Computed values

- NaZn3GaTeSe4 in P212121, No. 19: HSE06 calculated minimum direct energy gap 2.24 eV
- ordered CdTe0.5S0.5 in R3m, No. 160: r2SCAN modulus of rigidity (G) 15 GPa, Young modulus 41 GPa
- Al18AsN17 in Pmc21, No. 26: r2SCAN modulus of rigidity (G) 121 GPa, Young modulus 301 GPa
- ZrTaBC in Cmcm, No. 63: r2SCAN magnetization M 0.00 μ_B/atom
- GeSi7 in P-43m: HSE06 magnetization M 0.00 μ_B/atom
- SrCa3Ni13 in R3m, No. 160: r2SCAN magnetization M 0.31 μ_B/atom
- Ni2GeO4 in Fd-3m: r2SCAN+U+rVV10 density 6.08 g/cm3, energy above the convex hull of competing phases -43 meV atom⁻¹
- dimanganese boride (Mn2B) in P4/nmm, No. 129: r2SCAN V/N 11.2 Å³/atom [experimental value: Mn2B (I4/mcm): volume 9.29 Å³/atom (diffraction)]
- tungstic oxide (WO3) in P212121, No. 19: r2SCAN calculated minimum direct energy gap 3.38 eV [experimental value: WO3 (P21/c): smallest direct gap 3.5 eV (direct optical gap, photoelectrochemical)]
- Na8Ta9N18 in P-31m, (2-1-14) surface: r2SCAN E_vac − E_F 3.90 eV
- La4Zn2NbVO12 in P-1, No. 2: HSE06 calculated energy gap 2.82 eV
- strontium sulphate (SrSO4) in P21/c, No. 14, (100) surface plane, against: SiC: HSE06, as a correction to r2SCAN ionization potential from the HSE06 hybrid functional 8.65 eV, electron affinity χ calculated with HSE06 0.64 eV